Calculated properties

Crystal & Symmetry & System & lab value & Functional & Remark & Result \\
\hline
B2 CoFe & Pm-3m & (110) surface, 6.0 Å film & - & GGA-PBE & - & density of states within about 0.2 eV of the Fermi energy 0.748 states/eV per atom; degree of spin polarisation around EF -58.87 %; maximum atom-resolved spin moment 2.887 μ_B \\
(100)-oriented HfWNi4 surface & C2/m & 11.7 Å thick layer & - & GGA-PBEsol & - & density of states within about 0.2 eV of the Fermi energy 0.694 states/eV per atom \\
Mn2FeO6 & Cmce & freestanding sheet, 2-layer slab & - & LDA & not the ground state & net spin moment 0.9 μB/atom \\
GeSnSTe & Amm2 & sheet, 1 layer & - & HSE06 & - & computed E_gap 0.9 eV \\
(100)-oriented LaNi2B2C surface & I4/mmm & 3.8 Å thick layer & - & GGA-PBE & - & E_surf 1.7 J m⁻² \\
halite (NaCl) & - & (001) slab, 5.6 Å thick layer & NaCl (Fm-3m): electron affinity 0.5 eV & LDA & - & CBM depth below vacuum 1.4 eV \\
(100)-oriented RuVO4 surface & Cmmm & 9.8 Å thick layer & - & SevenNet-l3i5 (machine-learned potential) & - & E_surf 1.0 J m⁻² \\
(001)-oriented orthorhombic InS surface & Pnnm & 7.9 Å thick layer & - & HSE06@PBE & - & E_vac − E_VBM 5.9 eV \\
Al2PSb & R3m & - & - & PET-MAD-S 1.6+D3(BJ) (machine-learned potential) & - & atomic volume 24 Å³/atom \\
Mn3Fe4 & R-3m & cobalt substituting for iron (Co_{Fe}) (next to 1 Fe and 7 Mn), with 25% cobalt & - & GGA-PBEsol & - & density of states within about 0.4 eV of the Fermi energy 1.240 states/eV per atom; degree of spin polarisation around EF 36.75 %; net magnetic moment of the simulation cell (spin only) 11.78 μ_B; maximum atom-resolved spin moment 1.980 μ_B \\
Mg3ZnO4 & Pm-3m & - & - & rigid-ion Morse (force field) & - & Debye temperature from elastic constants 753.9 K \\
NbMoN2 & P3m1 & neutral vacant molybdenum site (Va_{Mo}) (site 2 of 2), 32-atom supercell, referenced to the pure elements & - & MACE-MPA-0 (machine-learned potential) & - & energy of formation 1.0 eV \\
AgMg3 & - & (0001) thin film, about 12 Å thick, with cadmium in place of the outermost silver & - & GGA-PBE & - & E_vac − EF 3.5 eV \\
Hf2Ge3SiN8 & Pm & - & - & PET-MAD-S 1.6 (machine-learned potential) & - & formation energy -0.8 eV atom⁻¹ \\
LiBiCl4 & C2/m & freestanding sheet, 2-layer slab & - & PBE+D3(BJ) & - & E_vac − E_VBM 7.4 eV \\
TiMoN2 & P-6m2 & tin substituting for titanium (Sn_{Ti}), 1/9 substitution & - & GGA-PBEsol & - & lattice parameter a 2.875 Å; c-axis length 5.468 Å; average bond length at the dopant site (6 nearest neighbors) 2.301 Å; ΔV/V (per-atom volumes) 2.676 % \\
HfZr2CN2 & I4mm & molybdenum substituting for hafnium (Mo_{Hf}), 1/5 substitution & - & GGA-PBE & - & density of states within about 0.4 eV of the Fermi energy 0.253 states/eV per atom \\
Sn2PtS4Se2 & C2/m & - & - & r²SCAN+D3(BJ) & - & formation energy -0.6 eV atom⁻¹ \\
Ge & Ia-3 & - & density 5846 kg/m³ (δ, cubic, metastable, decompressed from high pressure), a = 6.932 Å & GGA-PBEsol & - & density 5.750 g/cm^3; mean nearest-neighbour distance 2.456 Å; lattice parameter a 6.949 Å; average bond length from Ge to its 4 closest atoms 2.488 Å \\
Hf3NiSi4 & Pm & - & - & r²SCAN & - & atomic volume 16 Å³/atom \\
(100)-oriented GaAlN2 surface & Pmn21 & 9.4 Å thick layer & - & HSE06@PBE & - & computed minimum direct band gap 3.745 eV \\
InGaPSb & R3m & - & - & PBE+D3 & - & density of states within about 0.2 eV of the Fermi energy 0.147 states/eV per atom \\
GaAl3N4 & P-43m & neutral Al vacancy, 32-atom cell & - & r²SCAN & - & net magnetic moment of the simulation cell (spin only) 3 μ_B; maximum atom-resolved spin moment 0.469 μ_B \\
In2Ga2P2SbAs & Pm & - & - & PBEsol+SOC & doubtful: the gap is so narrow that the bands may be crossed or inverted & computed E_gap 0.0 eV \\
NaSbSSe & R3m & neutral native antimony interstitial (Sb_{i}), 28-atom supercell, referenced to the pure elements & - & PET-OMat-S (machine-learned potential) & - & energy of formation 2.4 eV \\
WS2 & P63/mmc & gallium substituting for tungsten (Ga_{W}), with 25% gallium & - & PBE+D3(BJ) & - & computed HOMO-LUMO gap 0.000 eV \\
HfV3Si4Ge4 & C222 & - & - & GGA-PBE & doubtful: it includes the strain energy of another functional's geometry & formation energy -0.3 eV atom⁻¹ \\
C14 Be2V & P63/mmc & - & - & GGA-PBE & doubtful & density of states within about 0.4 eV of the Fermi energy 0.679 states/eV per atom \\
Ga6Te3SeS2 & - & sheet & - & PET-OMAD-S (machine-learned potential) & doubtful: the cell and its end members may not have kept one structure & alloy formation energy referenced to the corresponding Ga2TeSe and Ga2TeS sheets -1.777 meV atom⁻¹ \\
(001)-oriented HfZrO4 surface & P21 & 5.2 Å thick layer & - & GGA-PBE & - & E_vac − E_VBM 3.9 eV \\
ZnSiN2 & P3m1 & (11-20) surface, 6.2 Å film & - & LDA & - & CBM depth below vacuum 4.5 eV \\
Ag2InSn & P4/mmm & aluminum substituting for tin (Al_{Sn}), with 25% aluminum & - & WC & - & density of states within about 0.4 eV of the Fermi energy 0.349 states/eV per atom \\